Simulation summary

Calculations on TiCrCN [P4/mmm, No. 123] with GGA-PBEsol (remark: not the ground state) yield a DOS near EF (about ±0.2 eV) of 0.621 states/eV per atom, a ⟨vF⟩ of 3.257 10⁵ m/s, a degree of spin polarisation around EF of 50.46 % and a largest single-site spin moment (m_max) of 1.733 Bohr magnetons. Calculations on double perovskite Sr2FeCoO6 [Fm-3m, No. 225] with GGA-PBE yield a DOS near EF (about ±0.2 eV) of 0.419 states/eV per atom, a degree of spin polarisation around EF of -63.28 % and a largest single-site spin moment (m_max) of 2.625 Bohr magnetons. Calculations on MnFePt3Ni3 [P-4m2] (on the lattice of MnFeCo3Ni3) with r2SCAN+rVV10 yield a DOS near EF (about ±0.2 eV) of 0.497 states/eV per atom, a degree of spin polarisation around EF of -21.33 % and a largest single-site spin moment (m_max) of 3.392 Bohr magnetons. Calculations on rock-salt NbC [Fm-3m] with GGA-PBEsol yield a DOS near EF (about ±0.2 eV) of 0.360 states/eV per atom, a ⟨vF⟩ of 8.177 10⁵ m/s, an isotropic shear modulus μ (Hill approximation) of 215.0 GPa, a VRH Young's modulus of 527.5 GPa, an elastic constant C11 of 717.5 GPa and an elastic constant C12 of 123.9 GPa. Measurements on it find a shear modulus of 198 GPa (room-temperature experiment of Brown et al. 1966), a Young's modulus of 580 GPa, a C11 of 620 GPa (rock salt, single crystal) and a C12 of 200 GPa (rock salt, single crystal). With GGA-PBE, we obtain for the Ru-Co-Cu-Al compound RuCoCuAl3 [Amm2, No. 38] (under uniaxial strain of +1.2% in the [100] direction) a DOS near EF (about ±0.2 eV) of 0.443 states/eV per atom, a degree of spin polarisation around EF of -9.77 %, a largest single-site spin moment (m_max) of 0.489 Bohr magnetons, a total energy per atom referenced to zero strain of 0.732 meV per atom and a σ_uniaxial (tensile > 0) of 1.685 GPa. Calculations on a two-dimensional (2D) nanosheet of NbW2S5Se (uniaxial ε = +3% along the shortest lattice translation) with rev-vdW-DF2 yield a DOS near EF (about ±0.2 eV) of 0.316 states/eV per atom, a total energy per atom referenced to zero strain of 10.02 meV per atom and a 2D uniaxial stress σ (positive in tension) of 3.392 N/m. With revPBE, we obtain for FeNiBAs [Pm] (at 6 GPa) a DOS near EF (about ±0.2 eV) of 0.532 states/eV per atom, a degree of spin polarisation around EF of -25.38 % and a largest single-site spin moment (m_max) of 0.929 Bohr magnetons. Calculations on MnCo [Pm-3m] (+3% biaxial strain in the (111) plane) with SCAN yield a DOS near EF (about ±0.2 eV) of 0.841 states/eV per atom, a ⟨vF⟩ of 3.322 10⁵ m/s, a degree of spin polarisation around EF of 66.75 %, a largest single-site spin moment (m_max) of 3.147 Bohr magnetons, a total energy per atom referenced to zero strain of 27.02 meV per atom and a mean in-plane stress σ∥ (positive = tensile) of 11.71 GPa. Calculations on RuNiSi4 [R-3m] (at 3 GPa) with AM05 yield a DOS near EF (about ±0.2 eV) of 0.337 states/eV per atom. With r²SCAN, we obtain for silver antimonide (Ag3Sb) [Pmmn, No. 59] a DOS near EF (about ±0.2 eV) of 0.179 states/eV per atom. With GGA-PBEsol, we obtain for orthorhombic PtSi [Pnma, No. 62] (at 6 gigapascals) a DOS near EF (about ±0.2 eV) of 0.226 states/eV per atom. With PBE+D3(BJ), we obtain for a two-dimensional (2D) nanosheet of tungsten molybdenum tin telluride (WMo2SnTe8) a DOS near EF (about ±0.2 eV) of 0.445 states/eV per atom.